First-principles data

tetragonal SiS2 (I-42d), (110) surface, 12.0 Å film by HSE06@PBE -> E_vac − E_CBM 3.94 eV
MgTiO3 (C2/m), (001) surface, 12.7 Å film by DFT (PBEsol) -> E_vac − E_CBM 3.66 eV
ordered W₀.₅Mo₀.₅Te₀.₅Se₁.₅, freestanding sheet by DFT (PBEsol) (remark: doubtful) -> E_vac − E_CBM 5.02 eV
orthorhombic tridymite (SiO₂) (C222₁), (110) face, 13.2 Å thick by DFT-LDA -> E_vac − E_CBM 4.83 eV; vs observed: SiO2 (amorphous): electron affinity 0.9 eV (300 K, approximate)
ordered ScSbSeS₀.₅Te₁.₅, freestanding sheet by DFT (PBEsol) (remark: doubtful) -> E_vac − E_CBM 4.69 eV
Bi₄Sb₂S₉, freestanding sheet by DFT (r2SCAN) -> E_vac − E_CBM 5.13 eV
BiSbI₆ (R3), freestanding sheet, 3 ML by PBE+D3(BJ) -> E_vac − E_CBM 3.94 eV
α-GeSe, freestanding sheet, 1L nanosheet by DFT-LDA -> E_vac − E_CBM 3.69 eV; vs observed: GeSe (Pnma): electron affinity 4.27 eV (ionisation energy less the band gap)
Rb2BrI (P4/mmm), (110) surface, 7.1 Å film by DFT (PBEsol) -> E_vac − E_CBM 1.65 eV
Cd₃SSeTe (Imm2), (100) face, 8.9 Å thick by PBEsol+D3(BJ) -> E_vac − E_CBM 4.34 eV
Na₄SnS₄ (P-42₁c), (001) face, 7.0 Å thick by DFT (PBE) -> E_vac − E_CBM 3.81 eV
rhombohedral perovskite LaAlO₃, (11-20) face, 10.7 Å thick by r2SCAN+D4 -> E_vac − E_CBM 2.18 eV
TaNbO₅ (Pmn2₁), (100) face, 3.9 Å thick by DFT (PBE) -> E_vac − E_CBM 4.01 eV
w-BN (P63mc), (11-20) surface, 6.4 Å film by HSE06@PBE -> E_vac − E_CBM 2.30 eV; vs observed: BN (cubic, F-43m): electron affinity -0.3 eV
Al₃PAs₂ (I-4m2), (100) face, 8.0 Å thick by PBEsol+D3(BJ) -> E_vac − E_CBM 4.18 eV
rhombohedral GeTe, (11-20) face, 8.4 Å thick by HSE06@PBE -> E_vac − E_CBM 3.92 eV; vs observed: GeTe (R3m): electron affinity 4.2 eV (2e+20 carriers per cm³, from Al-Al2O3-GeTe junction, tunnelling)
Pb2SnSe3 (I4/mmm), (100) surface, 8.6 Å film by DFT (PBEsol) -> E_vac − E_CBM 3.90 eV
SnGe₅ (C2/m), (001) face, slab thickness 10.7 Å, H-passivated by HSEsol -> E_vac − E_CBM 3.92 eV
KSbSe₂ (P2/c), (001) face, 6.3 Å thick by DFT (PBE) -> E_vac − E_CBM 3.76 eV
zinc-blende CdS (F-43m), (110) face, 10.5 Å thick by PBE0@PBE -> E_vac − E_CBM 3.90 eV; vs observed: CdS (P63mc): electron affinity 4.8 eV (single crystal, photoemission)
Bi2Sb4Se6Te3 (C2/m), sheet, 1 layer by PBE+D3(BJ) -> E_vac − E_CBM 4.63 eV
tetragonal SrTiO₃ (I4/mcm), (100) face, 11.1 Å thick by DFT (PBE) -> E_vac − E_CBM 3.69 eV; vs observed: SrTiO3 (perovskite, Pm-3m): electron affinity 4.1 eV (single crystal)
Tl₂O, freestanding sheet by hybrid DFT (HSE06) -> E_vac − E_CBM 3.67 eV
Sc₄O₃Se₂S (C2), (100) face, 17.5 Å thick by r2SCAN+D3(BJ) (remark: doubtful: the cells may differ in a second way, such as a distortion that only some of them made, so their differences needn't come from the stated change) -> E_vac − E_CBM 3.13 eV
Sb₂S₃ (R-3m), freestanding sheet, 3 ML by HSEsol -> E_vac − E_CBM 5.15 eV
BaLa2HfO6, (001) film, about 9 Å thick (on the ordered crystal's own axes) by DFT (PBE) -> E_vac − E_CBM 1.09 eV
ordered In₀.₄Ga₀.₂Al₀.₄As (R3m), (11-20) face, 8.3 Å thick by vdW-DF-cx -> E_vac − E_CBM 3.84 eV
InGaZnO₄ (R3m), (11-20) face, 8.3 Å thick by DFT (PBEsol) -> E_vac − E_CBM 4.74 eV
ordered Ge₀.₅Si₀.₅O₂ (P2₁/c), (001) face, 7.0 Å thick by DFT-LDA -> E_vac − E_CBM 4.43 eV
Sn2PtSSe5 (Cm), sheet, 1 layer by PBE+D3(BJ) (remark: doubtful) -> E_vac − E_CBM 4.55 eV
NbNO (I4₁md), (110) face, 7.0 Å thick by DFT (PBEsol) -> E_vac − E_CBM 4.57 eV
ordered Sn₀.₅Si₀.₅O₂ (C222₁), (110) face, 5.1 Å thick by DFT (PBEsol) -> E_vac − E_CBM 5.59 eV